formula  symmetry  case  functional  remark  result  experiment
NiCu2Hg  P4/mmm  -  DFT (PBEsol)  -  theoretical band gap 0.00 eV  -
α-germanium nitride  -  -0.75% [1$\bar{1}$00] uniaxial strain  PET-OMAD-S (machine-learned potential)  -  volume 12.4 Å³/atom  -
TiTaMo$_{2}$  Fm$\bar{3}$m  -  MACE-MPA-0 (machine-learned potential)  -  longitudinal speed of sound in a polycrystal 4.748 km/s; transverse speed of sound in a polycrystal 2.040 km/s; elastic Debye temperature 269.5 K  -
B1 titanium carbide  -  at a pressure of 9 GPa  GFN1-xTB (tight binding)  -  volume 9.5 Å³/atom  TiC (Fm-3m) at ambient pressure: volume 10.13 Å³/atom (diffraction)
FeCoPdAu  Pmmm  at the lattice parameters of FeCoPdNi  DFT (PBEsol)  -  density of states within about 0.2 eV of the Fermi level 0.783 states/eV per atom; mean Fermi velocity 3.539 10⁵ m/s; spin polarisation near the Fermi level -66.30 %; largest spin moment on one atom 2.759 μB  -
CdS  P63mc  +1.5% uniaxial strain along [0001], other dimensions held  Stillinger-Weber (force field)  -  energy relative to the unstrained cell 2.103 meV/atom; uniaxial stress, positive in tension 1.801 GPa  -
Pb$_{3}$Sn$_{2}$S$_{7}$  I4/mmm  -  r2SCAN meta-GGA  doubtful: it includes the strain energy of another functional's geometry  energy of formation -0.33 eV/atom  -
scandium oxide (Sc$_{2}$O$_{3}$)  R$\bar{3}$c  -3% [1$\bar{1}$00] uniaxial strain  PET-OMat-S (machine-learned potential)  without LO-TO splitting  top optical phonon 634 cm-1  unstrained Sc2O3 (Ia-3): highest zone-centre phonon 669 cm⁻¹ (powder, Raman)
CuAu-ordered Ga2AsP  P-4m2  -  PET-OMat-S (machine-learned potential)  -  elastic constant C44 53.90 GPa; Poisson's ratio (Hill average) 0.234; Vickers hardness (empirical estimate) 6.408 GPa; longitudinal speed of sound in a polycrystal 5.169 km/s; transverse speed of sound in a polycrystal 3.047 km/s; elastic Debye temperature 357.2 K  -
tungsten triselenide (WSe$_{3}$)  P4/mbm  biaxial ε$_{∥}$ = +1.5%, (001) plane  GFN1-xTB (tight binding)  doubtful: it relaxed to a cell whose proportions differ from the given one's by over 8%  energy relative to the unstrained cell 0.747 meV/atom; mean in-plane stress, positive in tension 0.248 GPa  -
ZnGa$_{6}$SiN$_{8}$  Pm  at a pressure of 12 GPa  DFT-LDA  -  volume 10.6 Å³/atom  -
indium monoselenide (InSe)  P6$_{3}$/mmc  -  vdW-DF-cx  -  volume 25.8 Å³/atom  -